First-principles data

[PBE+D3(BJ)] LiAg2, thin (001)-oriented layer, film thickness ca. 14 Å, {0001} surface in the underlying hexagonal setting, Au substitution at the outermost Ag positions: work function Φ = 4.0 eV
[r2SCAN] In5GaTe3Se3 (space group Cm, no. 8), freestanding sheet, number of layers: 1: EA = 3.9 eV
[PBEsol] HfZrGe2O8 (space group I-4m2, no. 119): density ρ = 6.467 g/cm3, average nearest-neighbor distance = 1.811 Å, lattice parameter a = 6.678 Å, lattice constant c = 6.253 Å, avg. distance from Ge to its 4 NNs = 1.750 Å
[r2SCAN] diamond-cubic Ge (space group Fd-3m), (111) surface, 16.3 Å film, hydrogen-capped (remark: doubtful: it includes the strain energy of another functional's geometry): surface energy referenced to the bulk and molecular H2 = 0.316 J/m^2
[PBE] YLuTa2O8 (space group P2, no. 3): E_f = -3.3 eV atom⁻¹
[GW (G₀W₀@PBE)] AlIn2GaP4 (space group P-42m, no. 111): computed bandgap energy = 1.9 eV; vs experimental value: Al0.25Ga0.25In0.5P (alloy, F-43m): band gap 2.25 eV (disordered alloy, at direct-indirect crossover composition)
[LDA] zinc-blende AlP (space group F-43m), (110) surface, 3.8 Å film: E_surf = 0.9 J/m^2
[PBE] (1 1 0) MnPtSb surface (space group F-43m, no. 216), film 8.8 angstroms in thickness: DOS within ~0.2 eV of EF = 0.382 states/eV per atom, spin polarization P close to the Fermi level = 42.01 %, maximum local spin moment = 3.969 μ_B
[PBE] (1 0 0) orthorhombic CaZrO3 surface, film 5.8 angstroms in thickness: EA = 2.1 eV
[PBE] KCrP2S7 (space group C2), As substituting for S (site 4 of 4), 14.3% As: net μ_spin per cell = 2 μ_B, maximum local spin moment = 2.437 μ_B
[PBE] ScIn3O6 (space group R3, no. 146), neutral In_i center, 30-atom supercell (remark: doubtful): net μ_spin per cell = 0.077 μ_B, maximum local spin moment = 0.016 μ_B
[LDA] rock salt InN (space group Fm-3m, no. 225), neutral V_In center, 32-atom supercell (remark: doubtful): DOS within ~0.4 eV of EF = 0.380 states/eV per atom
[MACE-MPA-0+D3(BJ) (machine-learned potential)] Sc2In2Al3N7 (space group R3m, no. 160): E_f = -1.1 eV atom⁻¹
[HSE06] SnSi2C3 (space group Cmc2_1, no. 36): computed bandgap energy = 3.4 eV
[HSE06] orthorhombic SiP, freestanding sheet, number of layers: 1: computed Eg (direct) = 2.695 eV; vs experimental value: bulk SiP (Cmc21): band gap 1.71 eV
[PBE+D3(BJ)] Ag4BrClI2 (space group I4mm, no. 107), freestanding sheet, number of layers: 1: cleavage energy Ecl = 0.3 J/m^2
[PBEsol] (0 0 1) beta-TaNO surface, film 10.3 angstroms in thickness: computed bandgap energy = 1.8 eV; vs experimental value: bulk TaNO (P21/c): band gap 2.5 eV (approximate value)
[LDA] (1 1 0) thortveitite-type In2Ge2O7 surface, film 15.9 angstroms in thickness: EA = 6.3 eV
[PET-OMat-S (machine-learned potential)] HfZrWN3 (space group Imm2, no. 44): cell volume per atom = 11 A^3/atom
[PBEsol] wakefieldite (YVO4), (1 0 0) face, film 3.6 angstroms in thickness: E_surf = 0.7 J/m^2
[PBE0] (11-20) InScZnO4 surface (space group R3m, no. 160), film 8.5 angstroms in thickness: EA = 2.5 eV
[HSEsol] LaGe2NbO8 (space group I-4m2, no. 119): computed bandgap energy = 4.0 eV
[PBE] Pb3Bi2Sb4Te12, sheet (remark: doubtful): directionally averaged hole effective mass (harmonic mean) = 0.410 m0
[LDA] SnGeSeTe (space group Pm), neutral Se vacancy (next to 3 Ge), 32-atom cell: computed largest eigenvalue gap in the neighborhood of the Fermi level = 0.334 eV, computed occupied-unoccupied gap = 0.334 eV
[r2SCAN] HfNI (space group R-3m), sheet, 2 layers: EA = 4.0 eV
[r2SCAN] Cu4Al3 (space group R-3m), (11-20) surface, 6.7 Å film (remark: doubtful: it includes the strain energy of another functional's geometry): E_surf = 1.3 J/m^2
[PBE+D3] In2GaAlO6 (space group Cm, no. 8): conduction-band effective mass = 0.22 m0
[rSCAN] ScAlSe3 (space group P3m1, no. 156), freestanding sheet, number of layers: 1 (remark: doubtful): ionization potential = 4.6 eV
[LDA] (1 1 1) β-Co surface, film 12.0 angstroms in thickness: DOS within ~0.2 eV of EF = 0.928 states/eV per atom, spin polarization P close to the Fermi level = -68.43 %, maximum local spin moment = 1.724 μ_B
[r²SCAN+D3(BJ)-ATM] PaCl5 (space group C2/c, no. 15), neutral V_Cl center (site 1 of 3), 36-atom simulation cell, Pa-rich chemical potentials (remark: doubtful: it includes the strain energy of another functional's geometry): ΔEf = -0.1 eV
[PBE] MgTiCu2 (space group P4/mmm, no. 123): lattice parameter a = 3.104 Å, lattice constant c = 6.333 Å
[PBEsol] rock salt NaF, neutral Li_i center, 32-atom supercell: maximum host-atom displacement = 0.339 Å